Computed values

Compound	Space group	System	Method	Result	measured
TaS2	-	neutral S vacancy in a sheet, 36-atom cell	LDA	density of states within about 0.4 eV of the Fermi level 0.333 states/eV per atom	-
WSSe	R3m, rhombohedral	free-standing 2D crystal, 3L	r2SCAN	calculated band gap 0.61 eV	WSSe (R3m): optical gap = 1.84 eV (film, 1 layer, photoluminescence band centre)
B6N3AsP2(10-10)	P31m, trigonal	13.0 Å slab	HSE06@PBE	electron affinity 3.62 eV	-
Co2NiSi6(1 0 0)	Immm, orthorhombic	5.7 Å slab	WC	density of states within about 0.2 eV of the Fermi level 0.475 states/eV per atom	-
ordered PtGe0.5Si0.5(0 0 1)	P2_1/c, monoclinic	7.3 Å slab	PET-OMAD-S (machine-learned potential)	surface energy 1.48 J/m²	-
CrB-type calcium monosilicide(0 0 1)	Cmcm, orthorhombic	3.9 Å slab	RPBE	density of states within about 0.2 eV of the Fermi level 1.212 states/eV per atom	-
SnSb	Pmna	(100) surface, 9.0 Å film	PBEsol	surface energy 0.39 J/m²	-
ordered Zn0.2Cd0.8S0.8Te0.2	I-4m2, tetragonal	-	PBEsol	hole mass (harmonic mean over directions) 0.521 m_e; energy of mixing from Zn5S4Te and Cd5S4Te in the I-4m2 structure 9.124 meV/atom	-
Ba3LaAs2	C2/m	Ag substituting for As, 1 in 10	PBEsol	density of states within about 0.4 eV of the Fermi level 0.905 states/eV per atom	-
body-centered cubic columbium(1 1 1)	-	4.8 Å slab	rev-vdW-DF2	work function 3.93 eV	work function = 4.37 eV (single crystal, (111) face, recommended from several methods)
Sn2RhVTe6	-	sheet	optB88-vdW	density of states within about 0.4 eV of the Fermi level 0.457 states/eV per atom; spin polarisation near the Fermi level 59.52 %; largest spin moment on one atom 1.914 μB	-
Co3Ag3Sb2	P4mm	-	PBEsol	density of states within about 0.4 eV of the Fermi level 0.883 states/eV per atom; spin polarisation near the Fermi level -45.76 %; largest spin moment on one atom 1.605 μB	-
B2 muriate of potash	Pm-3m, cubic	-	r2SCAN	calculated smallest direct gap 6.035 eV	KCl (rock-salt, Fm-3m): band gap = 8.5 eV (approximate)
Ba2FeNbO6	P4/mmm	F substituting for O (next to 1 Nb), 16.7% F	PBE	lattice constant a 4.022 Å; lattice constant c 8.761 Å; mean distance from the doped site to its nearest neighbour 2.202 Å; change in volume per atom 3.587 %	-
Ti2CN(11-20)	R-3m, rhombohedral	4.5 Å slab	PBEsol	work function 3.90 eV	-
SiGe	Cm	neutral Ge vacancy (next to 1 Ge and 3 Si), 36-atom cell, Si-rich	PET-OMat-S (machine-learned potential)	defect formation energy 3.31 eV	-
cadmium dichloride	R-3m, rhombohedral	free-standing 2D crystal, 2L	r2SCAN+D3(BJ)	electron affinity 4.00 eV	-
ordered AlAs0.5Sb0.5	P-4m2, tetragonal	-	SCAN	calculated widest gap near the Fermi level 0.965 eV; calculated gap between filled and empty levels 0.965 eV	-
MgInAl10	C2/m, monoclinic	-	MACE-MPA-0 (machine-learned potential)	volume 17.7 Å³ per atom	-
wurtzite aluminium nitride	P6_3mc, hexagonal	V_N^×, supercell of 36 atoms	PBEsol	largest spin moment on one atom 0.039 μB	-
VCrH	Cm, monoclinic	-	PBE	lattice constant a 4.336 Å; lattice constant b 2.880 Å; lattice constant c 4.386 Å; density 6.358 g/cm³; mean distance to the nearest neighbour 1.788 Å; β of the conventional cell 97.57 °	-
ordered Ta0.5Nb0.5(0 1 0)	Cmmm, orthorhombic	11.6 Å slab	PBEsol	surface energy 2.47 J/m²	-
alpha-trisilicon tetranitride	-	C_N (site 4 of 4), 1 out of 16	PBE	net spin moment of the cell 1 μB; largest spin moment on one atom 0.388 μB	-
cadmium(II) selenide	-	(10-10) surface slab, roughly 15 Å in thickness, outermost Se sites occupied by Te	PBEsol	electron affinity 4.52 eV	-